Formula & Symmetry & System & Functional & Result & experiment \\
\hline
Ni4B3 & C2/c, no. 15 & - & LDA & shortest bond length from Ni to its first coordination sphere 2.019 Å; longest center-to-vertex distance in the Ni coordination polyhedron 2.224 Å & - \\
Zn4Se3Te & P3m1 & - & r²SCAN+D3(BJ)-ATM & calculated bandgap 1.08 eV & - \\
zinc-blende BeS & F-43m & - & GW (G0W0 from PBE) & calculated bandgap 4.49 eV & band gap = 5.5 eV \\
Ca2Ag3Ga3 & Pm & -1.5% biaxial strain in the (010) plane & PBE & DOS near EF (about ±0.2 eV) 0.468 states/eV per atom; strain-induced change in total energy 3.076 meV per atom; avg. in-plane stress (+ = tension) -1.401 GPa & - \\
ordered Hf0.2Zr0.8O2 & I4/m, no. 87 & +1% biaxial strain in the (100) plane & SevenNet-l3i5 (machine-learned potential) & strain-induced change in total energy 3.116 meV per atom; avg. in-plane stress (+ = tension) 4.427 GPa & - \\
ordered Ga0.5Al0.5P & P-4m2, no. 115 & -1% biaxial strain in the (001) plane & PBE & atomic volume 20.6 Å³/atom & - \\
body-centered cubic tantalum metal & - & - & r2SCAN & atomic volume 18.1 Å³/atom & volume = 18.06 Å³/atom (diffraction) \\
MoNi & P4/mmm & - & LDA & formation energy per atom -0.02 eV per atom & - \\
BiOCl & - & sheet & HSE06@PBE & E_vac − E_VBM 8.03 eV & - \\
ordered Ga0.5Al0.5Sb & R3m, no. 160 & +1% biaxial strain in the (0001) plane & HSE06@PBE & calculated bandgap 0.62 eV & - \\
Fe2AsBr & P-6m2, no. 187 & spins ferromagnetic & PBEsol & formation energy per atom 0.09 eV per atom & - \\
BaNbMnP2 & I-4m2 & - & PBE & net magnetization 0.42 Bohr magnetons per atom & - \\
NbWCN & Pmma, no. 51 & -3% biaxial strain in the (001) plane & r2SCAN & atomic volume 10.1 Å³/atom & - \\
ordered Ta1.5Nb0.5O5 & Amm2, no. 38 & - & PET-OMat-S (machine-learned potential) & atomic volume 17.8 Å³/atom & - \\
Pb2ZrSnO6 & P4/mmm, no. 123 & on the lattice of Ba2ZrSnO6 & HSE06@PBE & calculated bandgap 3.42 eV & - \\
L10 NiFe & P4/mmm, no. 123 & at 3 GPa & EAM (force field) & atomic volume 10.2 Å³/atom & NiFe (P4/mmm) at ambient pressure: volume = 11.49 Å³/atom (diffraction) \\